Ni3Zn (No. 139), neutral point defect Vac_Ni (site 3 of 3), 32-atom cell by BEEF-vdW -> electronic density of states near the Fermi level (within about 0.4 eV) 1.123 states/eV per atom, spin polarisation in the vicinity of the Fermi level -34.05 %, total spin moment ms of the cell 7.137 μB, maximum local spin moment 0.433 μB
TiCo2 (Pnma) by r2SCAN meta-GGA (remark: doubtful) -> magnetic moment per atom 0.44 μB/atom
Y3Zn9Al2 (No. 12), point defect Pb_Al, 1 in 4 by mBEEF -> electronic density of states near the Fermi level (within about 0.4 eV) 0.415 states/eV per atom
Ta4FePt (P4/mcc) by HSE06 hybrid DFT (remark: doubtful: it includes the strain energy of another functional's geometry) -> formation energy per atom -0.14 eV per atom
Sc5FeZn4 (P4/mmm), Al substituting for Zn (next to 8 Sc and 6 Zn), 1 in 16 by r2SCAN+rVV10 -> ΔE_sub -0.14 eV
wurtzstannite CZGeS by HSE06 hybrid DFT -> calculated largest eigenvalue gap in the neighborhood of the Fermi level 1.829 eV, calculated highest occupied to lowest unoccupied eigenvalue gap 1.829 eV; vs experiment: band gap 2.04 eV (orthorhombic)
InGa4Sb5(1 0 0) (No. 44), 8.8 Å film by HSE06 hybrid DFT -> EA 3.76 eV
TaTi5C4Si2 (No. 164), neutral point defect Vac_Ta, 48-atom cell by mBEEF -> electronic density of states near the Fermi level (within about 0.4 eV) 0.296 states/eV per atom
Pb2SnS3(1 0 0) (No. 59), 12.4 Å film by HSEsol -> EA 3.49 eV
double perovskite La2NiTiO6(0 1 0), 8.3 Å film by optPBE-vdW -> calculated bandgap 0.63 eV
CsTiO6I (No. 149) by MGGAC -> calculated largest eigenvalue gap in the neighborhood of the Fermi level 2.946 eV, calculated highest occupied to lowest unoccupied eigenvalue gap 2.946 eV
Ca2PF (Pmmn) by HSE06 hybrid DFT (remark: doubtful: it includes the strain energy of another functional's geometry) -> formation energy per atom -2.28 eV per atom
Mg2Ga2Al3 (No. 12) by mBEEF -> calculated bandgap 0.00 eV
Sc4FeRh3 (No. 139) by r2SCAN meta-GGA -> formation energy per atom -0.78 eV per atom
CsKPdH2 (No. 107), neutral point defect K_Cs, 25-atom cell by HSE06 hybrid DFT -> calculated largest eigenvalue gap in the neighborhood of the Fermi level 1.669 eV, calculated highest occupied to lowest unoccupied eigenvalue gap 1.669 eV
VMo2 (No. 139), neutral point defect C_i, 27-atom cell by DFT-LDA -> electronic density of states near the Fermi level (within about 0.4 eV) 0.572 states/eV per atom
CaGa2SnO6 (R-3) by DFT-LDA -> G_Hill 64.26 GPa, E_Hill 163.8 GPa, elastic stiffness constant C11 297.0 GPa, elastic stiffness constant C12 105.5 GPa, elastic stiffness constant C13 52.47 GPa, elastic stiffness constant C33 151.5 GPa
Ti3Cu4 (No. 139) by r2SCAN meta-GGA -> electronic density of states near the Fermi level (within about 0.4 eV) 0.476 states/eV per atom, spin polarisation in the vicinity of the Fermi level 3.66 %, maximum local spin moment 0.413 μB; vs experiment: ordered moment 0.17 μB (single crystal, for Ti, 5 K, single-crystal neutron diffraction)
gadolinium orthovanadate (No. 141), point defect H_O, 1 in 24 by r2SCAN meta-GGA -> total spin moment ms of the cell 43 μB, maximum local spin moment 6.935 μB
Ti2Mo3S10 (No. 8) by r2SCAN+D3(BJ) -> unit-cell parameter a 15.20 Å, b-axis lattice constant 3.232 Å, lattice parameter c 11.11 Å, density 4.309 g/cc, average nearest-neighbor distance ⟨dNN⟩ 2.397 Å, conventional-cell β 95.78 °
FeCo2Ni2 (No. 8) by DFT (PBEsol) -> atomic volume 10.5 Å³/atom
TiNbC (R3m), neutral Ti interstitial, 24-atom cell, from the pure elements by r2SCAN meta-GGA -> E_form 4.65 eV
BeSiAs2 (No. 31) by rSCAN -> formation energy per atom -0.24 eV per atom
NaAuS2O8 (No. 14), neutral point defect Vac_O (site 1 of 4), 48-atom cell by HSE06 hybrid DFT -> average outward displacement of the defect's nearest neighbors -0.102 Å, largest displacement of a host atom 0.351 Å